{"compound": "NaHSe", "space_group": "Ama2", "method": "HSE06 hybrid DFT", "computed band gap [eV]": 3.70}
{"compound": "Yb2Al3Sn3", "space_group": "Pmmm", "method": "r2SCAN meta-GGA", "energy of formation [eV/atom]": -0.36}
{"compound": "Mg5TeSe3S", "space_group": "P1", "method": "an optimally tuned hybrid (PBE-based, with a spin-orbit correction)", "computed excess of the least direct gap over the band gap, by the optimally tuned hybrid [eV]": 0.00}
{"compound": "Li2SmTl4", "space_group": "Pmma", "method": "r2SCAN meta-GGA", "remark": "4f moments left out", "net moment [μB/atom]": 0.00}
{"compound": "Ni2In-type Rb2S", "space_group": "P63/mmc", "method": "HSE06 hybrid DFT", "computed least direct gap [eV]": 3.12}
{"compound": "Cs2Li2ZrSe4", "space_group": "C222", "method": "diffusion Monte Carlo on cohesion (with LDA's fixed nodes)", "cohesive energy by diffusion Monte Carlo [eV per atom]": 3.91}
{"compound": "CaTaO2N", "space_group": "P-1", "method": "HSE06 hybrid DFT", "computed least direct gap [eV]": 4.70, "density [g/cm³]": 6.74, "energy above competing phases [meV/atom]": 27, "lab value": "CaTaO2N (orthorhombic perovskite, Pnma): band gap 2.4 eV (powder, diffuse reflectance)"}
{"compound": "Co4Ni", "space_group": "R-3m", "system": "double counting: fixed, kelvin: 600", "method": "PBEsol+DMFT at 600 K with a fixed double counting", "magnetic ions' share of the states at the poorer edge of the gap by DMFT, taken as 0 if there is no gap or a wide band sets it [%]": 0.0, "mean lasting moment of the Co atoms by DMFT [μB]": 1.2}
{"compound": "K2CoMnSe4", "space_group": "C222", "method": "r2SCAN meta-GGA", "largest atomic moment [μB]": 3.69, "magnetisation [T]": 0.00, "size of the spin polarisation at Fermi level [%]": 0.0, "lead of parallel spins over the best other order [meV per magnetic atom]": -182.4}
{"compound": "GdPt3B", "space_group": "P4mm", "method": "r2SCAN meta-GGA", "volume [Å³/atom]": 16.0}
{"compound": "Lu2CdTiO6", "space_group": "R3", "method": "r2SCAN meta-GGA", "net moment [μB/atom]": 0.00}
{"compound": "LaUIr2", "space_group": "R-3m", "method": "DFT (PBE)", "energy of formation [eV/atom]": -0.57}
{"compound": "defect chalcopyrite HgGa2S4", "space_group": "I-4", "method": "DFT (PBE)", "density [g/cm³]": 4.69, "energy above competing phases [meV/atom]": -29, "cohesive energy [eV/atom]": 3.08, "lab value": "density 4.95 g/cm³ (chalcopyrite type)"}
{"compound": "FeF3", "space_group": "P6322", "system": "transition: Néel", "method": "r2SCAN+U fit to orders", "Curie-Weiss temperature by the fit to orders [K]": -484, "magnon bandwidth by the fit to orders [meV]": 48, "magnon speed by the fit to orders [km/s]": 16.2, "lab value": "FeF3 (R-3c): Curie-Weiss temperature -610 K (crystalline)"}
{"compound": "ErNi4As2", "space_group": "P42/mnm", "method": "r2SCAN meta-GGA", "density [g/cm³]": 9.58, "energy above competing phases [meV/atom]": -1, "states at Fermi level [per eV per atom]": 0.68}
{"compound": "LiCuCoF6", "space_group": "Pc", "method": "a test of r2SCAN+U's magnetic order (no splitting calculated)", "mean altermagnetic splitting in HSE06 [eV]": 0.000}
{"compound": "Ce2W9O27", "space_group": "R-3", "method": "r2SCAN meta-GGA", "density [g/cm³]": 7.70, "energy above competing phases [meV/atom]": -5, "cohesive energy [eV/atom]": 6.63, "states at Fermi level [per eV per atom]": 0.21}
{"compound": "MnSbS2Br", "space_group": "C2/m", "method": "r2SCAN+rVV10", "largest atomic moment [μB]": 4.38, "magnetisation [T]": 0.00, "lead of parallel spins over the best other order [meV per magnetic atom]": -28}
{"compound": "Ag2TeI6", "space_group": "Fdd2", "method": "r2SCAN meta-GGA", "energy of formation [eV/atom]": -0.20}
{"compound": "BaLaCo2O6", "space_group": "P42/mmc", "method": "r2SCAN meta-GGA", "net moment [μB/atom]": 0.50, "lab value": "Ba0.5La0.5CoO3 (P4/mmm): saturation moment per atom 0.3 μB (5 K, SQUID magnetometry)"}
{"compound": "Na2CrMoS4", "space_group": "P3m1", "method": "r2SCANh", "computed least direct gap [eV]": 1.67, "density [g/cm³]": 3.64}
{"compound": "Ba4Fe3TiO12", "space_group": "Im-3", "method": "r2SCAN+U", "density [g/cm³]": 6.31, "energy above competing phases [meV/atom]": 47}
{"compound": "ThPdAl", "space_group": "P-62m", "method": "r2SCAN meta-GGA", "computed band gap [eV]": 0.00}
{"compound": "NaAg3O4", "space_group": "C2/m", "method": "HSE06 hybrid DFT", "computed band gap [eV]": 0.63}